DFT results

| crystal | symmetry | case | method | remark | result | measured |
|---|---|---|---|---|---|---|
| Al2GaYN4 | No. 12 | uniaxial strain ∥ [100]: +1%, transverse dimensions constant | LAK | doubtful: it relaxed to a cell whose proportions differ from the given one's by over 8% | calculated bandgap energy 2.39 eV | - |
| Pd6PtFe | No. 123 | lattice parameters set to FePtNi6 values | PBE | - | electronic density of states near the Fermi level (within about 0.2 eV) 0.945 states/eV per atom; degree of spin polarisation around E_F -5.33 %; largest atomic spin magnetic moment 2.840 μB | - |
| ordered Zn0.5Cd0.5S0.5Se0.5 | No. 6 | -1% uniaxial strain parallel to [010] | PBEsol | - | calculated E_g^dir 0.775 eV | Zn0.5Cd0.5S0.5Se0.5 (wurtzite, P63mc): band gap = 2.45 eV (film, 300 K, optical transmission) |
| Ni6PtMn | No. 225 | ε_biax = +2.4% in the (111) plane, all other strains zero | PBEsol | - | net spin moment 0.98 μ_B/atom | - |
| FeNi3 | No. 166 | -3.6% uniaxial strain parallel to [0001] | EAM (force field) | - | strain-induced change in total energy 13.54 meV per atom; tension-positive uniaxial stress -10.94 GPa | - |
| VNbSe5 | No. 31 | - | PBE | - | E_f -0.48 eV atom⁻¹ | - |
| PSe | No. 164 | +2.25% uniaxial strain parallel to [11-20] | PBE+D3(BJ) | - | unit-cell edge length a 3.592 Å; c 20.57 Å; calculated density 4.702 g/cc; nearest-neighbor distance averaged over all atoms 2.498 Å; minimum first-shell distance around P 2.342 Å; first-shell P bond distance (max.) 2.666 Å | - |
| ordered Mo0.25W0.75S0.5Se1.5 | - | freestanding sheet | PW91 | doubtful | ionization energy 5.19 eV | - |
| ordered W0.5Mo0.5 | No. 67 | - | SevenNet-0 (machine-learned potential) | - | volume 16.1 Å³ per atom | - |
| epsilon-FeSi | No. 198 | at p = 2 GPa | PBE | - | volume 11.0 Å³ per atom | - |
| Sc2AlBN4 | Cm | - | r²SCAN | doubtful | electron effective mass m* 0.98 m_e | - |
| AlYO3 | No. 74 | - | SevenNet-0+D3(BJ) (machine-learned potential) | - | polycrystalline shear modulus in the Voigt-Reuss-Hill approximation 89.62 GPa; Young's modulus (Voigt–Reuss–Hill average) 232.5 GPa; E − E(R-3c) -2.89 meV per atom; Poisson's ratio (Voigt–Reuss–Hill average) 0.297; longitudinal wave velocity of the polycrystalline aggregate 7.634 km s⁻¹; S-wave velocity of the polycrystalline material 4.101 km s⁻¹ | AlYO3 (Pnma): longitudinal speed of sound = 8.127 km/s (isotropic value from measured K); AlYO3 (perovskite structure, Pnma): transverse speed of sound = 4.57 km/s (polycrystal) |
| C14 Laves phase Fe2Nb | - | ferromagnetic | PBE | - | volume 13.0 Å³ per atom | - |
| ordered HgS0.25Se0.25Te0.5 | No. 8 | - | Stillinger-Weber (force field) | - | bulk modulus B 49 GPa | - |
| InTe | No. 160 | - | PBE+D4 | - | volume 35.5 Å³ per atom | InTe (Fm-3m): volume = 29.22 Å³/atom (diffraction) |
| rock-salt YAs | - | - | PBEsol | without LO-TO splitting | maximum zone-center phonon frequency (no LO-TO splitting) 190 cm^-1 | - |
| InCu2ScO4 | No. 164 | - | PBEsol | - | volume 13.1 Å³ per atom | - |
| ScGeSe2I | No. 119 | - | MACE-MPA-0 (machine-learned potential) | - | lowest optical phonon frequency at Γ (imaginary shown as negative) -42.31 cm^-1 | - |
| Sn3SSe3Te2 | - | sheet | r2SCAN+rVV10 | doubtful | ionization energy 5.81 eV | - |
| ordered In0.2Ga0.8As0.2Sb0.8 | No. 160 | - | PET-OMat-S (machine-learned potential) | - | bulk modulus B 43 GPa | - |
| VCuSSe | No. 25 | (001)-plane biaxial strain: +0.5% | AM05 | - | net spin moment 0.50 μ_B/atom | - |
| ordered Ge2.5Si0.5N4 | No. 6 | - | PET-OMat-S (machine-learned potential) | - | volume 12.3 Å³ per atom | - |
| TlCsCl3 | No. 225 | -1% uniaxial strain parallel to [110] | PBEsol | - | calculated E_g^dir 1.327 eV | - |
| ordered Ca0.5Sr0.5O2 | No. 97 | - | r²SCAN | - | calculated bandgap energy 3.25 eV | - |
| vacancy-ordered double perovskite PtRb2Br6 | - | lattice parameters set to Rb2SeBr6 values | MACE-MPA-0 (machine-learned potential) | - | polycrystalline shear modulus in the Voigt-Reuss-Hill approximation 6.23 GPa; Young's modulus (Voigt–Reuss–Hill average) 15.84 GPa; elastic constant C11 23.11 GPa; elastic constant C12 5.77 GPa; elastic constant C44 4.98 GPa; Poisson's ratio (Voigt–Reuss–Hill average) 0.271 | - |
| TaNb3N4 | Pmm2 | -3% uniaxial strain along [010] | PBE | - | unit-cell edge length a 2.927 Å; cell length b 2.825 Å; c 10.38 Å; calculated density 9.975 g/cc; nearest-neighbor distance averaged over all atoms 2.205 Å; minimum first-shell distance around Ta 2.200 Å | - |
| Bi6PbS10 | No. 166 | - | PET-OMat-S+D3(BJ) (machine-learned potential) | - | polycrystalline shear modulus in the Voigt-Reuss-Hill approximation 20.12 GPa; Young's modulus (Voigt–Reuss–Hill average) 51.32 GPa; elastic constant C11 83.31 GPa; elastic constant C12 26.66 GPa; elastic constant C13 23.61 GPa; elastic constant C33 44.71 GPa | - |
| MgTiO3 | R-3 | on the lattice of MgSiO3 | PW91 | - | calculated E_g^dir 3.747 eV | unstrained MgTiO3 (geikielite, R-3): band gap = 3.7 eV |
| ordered Zr0.5Ti0.5O2 | No. 119 | (001)-plane biaxial strain: +4.5% | PBE | - | volume 13.6 Å³ per atom | - |
| SnHf2O6 | No. 71 | - | PBE | - | volume 11.1 Å³ per atom | - |
| Pd3PtSiGe3 | No. 6 | - | PBEsol | - | electronic density of states near the Fermi level (within about 0.2 eV) 0.265 states/eV per atom | - |
| ZrCl4 | No. 13 | - | PBE+D3(BJ) | - | static ε_r 6.1 | - |